Simulation summary

DFT (PBE) gives Cd₄SeTe₃ (P3m1) (+2% biaxial strain parallel to (0001)) a conduction-band effective mass of 0.04 m0.
DFT (PBE) gives ScInGa₂O₆ (P-3m1) a conduction-band effective mass of 0.29 m0.
DFT (r2SCAN) gives ZrTi₃O₈ (P-4m2) (-2.4% biaxial strain parallel to (110)) a conduction-band effective mass of 0.70 m0.
DFT (PBEsol) predicts that PbSrZrSnO6 (P4/mmm) has a conduction-band effective mass of 0.43 m0.
DFT (PBEsol) gives Pb₂SnTiO₆ (P4/mmm) (remark: doubtful) a conduction-band effective mass of 0.71 m0.
DFT (PBEsol) predicts that YScAlN₃ (Imm2) ((001) biaxial strain, ε∥ = +3.6%, ε⊥ = 0) (remark: doubtful) has a conduction-band effective mass of 0.32 m0.
DFT (PBEsol) gives BaPbTi₂O₆ (Pmm2) (in the BaPbZr₂O₆ lattice) (remark: doubtful) a conduction-band effective mass of 0.89 m0.
r²SCAN+D4 gives Al3GaP4 (P-43m) (-1.6% biaxial strain in the (111) plane) a conduction-band effective mass of 0.41 m0.
DFT (PBE) predicts that Bi₂O₂Se (I4/mmm) (3 GPa) has a conduction-band effective mass of 0.16 m0. In experiments on Bi2O2Se (I4/mmm) at ambient pressure, the electron mass is 0.13 m_e (in the basal plane, Shubnikov-de Haas oscillations).
DFT (LDA) gives HgZnS2 (Cm) (+3% uniaxial strain along [010]) a conduction-band effective mass of 0.08 m0.
DFT (PBE) predicts that orthorhombic K₃SbS₄ ((001) biaxial strain, ε∥ = +2%, ε⊥ = 0) has a conduction-band effective mass of 0.56 m0.
DFT (PBE) predicts that Sc₅In₂N₇ (I4/mmm) (remark: doubtful: the gap is so narrow that the bands may be inverted) has a conduction-band effective mass of 0.25 m0.
DFT (r2SCAN) predicts that PbMg₄SeTe₄ (R3m) has a conduction-band effective mass of 0.74 m0.
vdW-DF-cx predicts that Ta₃VO₁₀ (Pm) (remark: doubtful) has a conduction-band effective mass of 2.63 m0.
DFT (PBEsol) gives GeSiO4 (I-4) a conduction-band effective mass of 0.55 m0.
DFT (PBEsol) predicts that Ge₇Si₉ (Pm) (+1.2% biaxial strain parallel to (010)) has a conduction-band effective mass of 0.24 m0.
rSCAN predicts that diaspore (HAlO₂) has a conduction-band effective mass of 0.41 m0.
AM05 predicts that HfGeSi₂O₈ (Imm2) (-2% biaxial strain parallel to (001)) has a conduction-band effective mass of 0.40 m0.
DFT (PBEsol) gives Au₂O₃ (Fdd2) (+1.6% [001] uniaxial strain) a conduction-band effective mass of 0.93 m0.
RPBE predicts that Sc₂O₂S (I4/mmm) (in the Sc₂O₂Se lattice) has a conduction-band effective mass of 5.05 m0.
DFT (r2SCAN) gives LaLuAl₂O₆ (P-3m1) ((11-20) biaxial strain, ε∥ = +2.25%, ε⊥ = 0) a conduction-band effective mass of 0.39 m0.
DFT (PBE) predicts that SnWO5 (Pmn21) has a conduction-band effective mass of 0.79 m0.
rSCAN predicts that Gd₂SSe₂ (P-6m2) has a conduction-band effective mass of 0.72 m0.
PBE+D3(BJ) predicts that HfZrS₄ (P-3m1) (-3% [1-100] uniaxial strain) has a conduction-band effective mass of 0.50 m0.
PW91 predicts that a free-standing 2D crystal of Bi₂Sb₄Te₉ (in-plane strain: +2%, biaxial) has a conduction-band effective mass of 0.09 m0.
DFT (PBE) gives SnGe₃Si₂N₈ (Pm) a conduction-band effective mass of 0.30 m0.
DFT (PBE) predicts that YScTa2O8 (C2) (+4.5% shear strain between [100] and [010]) (remark: doubtful) has a conduction-band effective mass of 1.51 m0.
PBE+D3 gives Sn₃S₅Se (P3m1) (-1% [11-20] uniaxial strain) a conduction-band effective mass of 0.38 m0.
r²SCAN+D3(BJ)-ATM gives YScSi₂O₇ (C2) (+3.6% biaxial strain parallel to (001)) (remark: doubtful) a conduction-band effective mass of 1.29 m0.
LAK predicts that W₃MoSe₈ (P-6m2) has a conduction-band effective mass of 0.52 m0.
PBE+D3(BJ) gives Ge₅SiN₈ (R-3m) a conduction-band effective mass of 0.43 m0.
PBEsol+D3 predicts that Al₃SbAs₂ (P3m1) has a conduction-band effective mass of 0.32 m0.